Simulation summary

* lead tin oxide (PbSnO₃) (R3̄c), (112̄0) facet, 5.8 Å thick film: PBEsol electron affinity 1.81 eV
* FePtPd₃Ni₃ intermetallic (P4̄m2): PBEsol DOS near E_F (about ±0.4 eV) 1.227 states/eV per atom, spin polarisation in the vicinity of the Fermi level -45.85 %, largest local magnetic moment (spin contribution) 3.146 μ_B
* WMo2VS8 (P-6m2): HSE06+D3(BJ) DOS near E_F (about ±0.4 eV) 0.036 states/eV per atom, spin polarisation in the vicinity of the Fermi level 0.98 %, largest local magnetic moment (spin contribution) 1.086 μ_B
* nickel germanide (Ni₃Ge) (I4/mmm), (100) facet, 7.2 Å thick film: r2SCAN average distance from each atom to its closest neighbor 2.396 angstrom, distance between the top and bottom atomic planes of the slab 5.510 angstrom, separation of the closest pair of atoms 2.378 angstrom
* Ti2Au (I4/mmm), (001) surface, 22.3 Å film: r2SCAN+rVV10 DOS near E_F (about ±0.2 eV) 0.973 states/eV per atom
* PbCdSn2S4 (Pm), sheet, 1 layer: HSE06 (remark: doubtful) ionization potential (IP) 3.57 eV
* 16H polytype of CdI₂ (P6₃mc), isolated sheet, 1-layer-thick film: HSE06+D3 theoretical minimum vertical band gap 3.687 eV [measured: CdI2 (4-layer polytype, P-3m1): smallest direct gap = 3.6 eV (film, 150 nm, 295 K, optical absorption)]
* MnC2O6 (R-3), sheet, 1 layer: MS-B86bl magnetization M 0.33 μ_B/atom
* La2Rh2Zn, (001) film, about 12 Å thick (on the ordered crystal's own axes), with Cu for the outermost Rh: HSE06 DOS near E_F (about ±0.2 eV) 0.551 states/eV per atom
* copper iodide (CuI₃) (P1̄): r2SCAN lattice parameter a 6.548 angstrom, lattice parameter b 7.053 angstrom, unit cell dimension c 7.090 angstrom
* molybdenum cobalt nickel silicide (Mo₂CoNiSi₂) (R3m), zinc-on-silicon substitution (ZnSi) (4-fold site), sublattice concentration 1/8: r2SCAN+rVV10+SOC DOS near E_F (about ±0.4 eV) 1.075 states/eV per atom
* ordered Hf₀.₅Zr₀.₅Sb₀.₅As₀.₅ (P6̄m2): HSE06 (remark: doubtful: it includes the strain energy of another functional's geometry) formation energy from the elements -1.06 eV atom⁻¹
* Cs3RbCd2Pb2 (Pm): r2SCAN average volume per atom 46.8 Å³/atom
* titanium tungsten molybdenum silicide (TiWMo₂Si₈) (P4/mmm): r2SCAN lattice parameter a 3.196 angstrom, unit cell dimension c 15.87 angstrom
* SnGe₂Se₂Te (Cmc2₁), (110) facet, 11.4 Å thick film: HSE06 theoretical minimum vertical band gap 1.479 eV
* Cd3Zn2S2Se3 (Cm), As substituting for Se (next to 1 Cd and 3 Zn), 1 in 9: PBEsol substitution energy E_sub 1.94 eV
* strontium rhodium tin antimonide (Sr₂Rh₄Sn₃Sb) (P4̄m2), neutral tin vacancy (VSn) (4-fold site), 30 atoms per supercell, pure elements as reference: HSE06 (remark: doubtful: it includes the strain energy of another functional's geometry) ΔE_f 1.99 eV
* ordered Mg₀.₂₅Zn₀.₇₅Cu (P4/mmm), neutral copper vacancy (VCu), 32 atoms per supercell, pure elements as reference: HSE06 (remark: doubtful: it includes the strain energy of another functional's geometry) ΔE_f 0.42 eV
* V₇Cr intermetallic (I4/mmm): PBEsol bulk modulus B_0 207 GPa
* Ti9ZnIn2 (P4/mmm), neutral Ti vacancy (site 3 of 4), 24-atom cell, from the pure elements: r2SCAN ΔE_f 1.75 eV
* cadmium zinc telluride (Cd₂ZnTe₃) (Cc), (010) facet, 20.2 Å thick film: HSE06 γ_surf 0.25 J/m²
* titanium hafnium niobium oxide (TiHf₂NbO₈) (Cmmm), (100) facet, 10.1 Å thick film: HSE06 (remark: doubtful) electron affinity 4.49 eV
* PtPd₂Ag₆ intermetallic (C2/m): PBEsol G_H 47.90 GPa, Young's modulus (Voigt–Reuss–Hill average) 129.9 GPa, Voigt-Reuss-Hill Poisson ratio ν_VRH 0.356, longitudinal sound velocity v_l (polycrystalline) 4.185 km/s, polycrystalline transverse sound velocity 1.978 km/s, Debye temperature Θ_D from the average sound velocity 263.5 K
* MnCu₂Zn₆ intermetallic (C2/m), (010) facet, 7.6 Å thick film: PBEsol (remark: not the ground state) γ_surf 1.41 J/m²
* Hf4Ta2NbC7 (C2/m): PBEsol average volume per atom 11.6 Å³/atom
* inverse Heusler Fe₂CoGe: LDA DOS near E_F (about ±0.4 eV) 0.775 states/eV per atom, spin polarisation in the vicinity of the Fermi level -16.08 %, largest local magnetic moment (spin contribution) 2.495 μ_B
* calcium magnesium sulfide (Ca₄MgS₅) (Immm): SevenNet-0 (machine-learned potential) bulk modulus B_0 62 GPa
* lanthanum bismuth telluride (La₂BiTe) (R3̄m), (112̄0) facet, 6.9 Å thick film: HSE06 (remark: doubtful: it includes the strain energy of another functional's geometry) γ_surf 0.84 J/m²
* cobalt boride (CoB) (I4₁/amd), (110) facet, 4.1 Å thick film: r2SCAN DOS near E_F (about ±0.2 eV) 0.554 states/eV per atom
* barium vanadium oxide (BaV₂O₆) (P2₁/c), (010) facet, 10.6 Å thick film: LDA+U ionization potential (IP) 6.42 eV
* titanium tantalum aluminum carbide (Ti₆TaAlC₄) (P6̄m2), neutral titanium vacancy (VTi) (site 1 of 3), 48 atoms per supercell, pure elements as reference: HSE06 (remark: doubtful: it includes the strain energy of another functional's geometry) ΔE_f 6.24 eV
* Mg₃AlSc₂Cd₂ intermetallic (Immm): PET-OMAD-S (machine-learned potential) Debye temperature Θ_D from the average sound velocity 318.3 K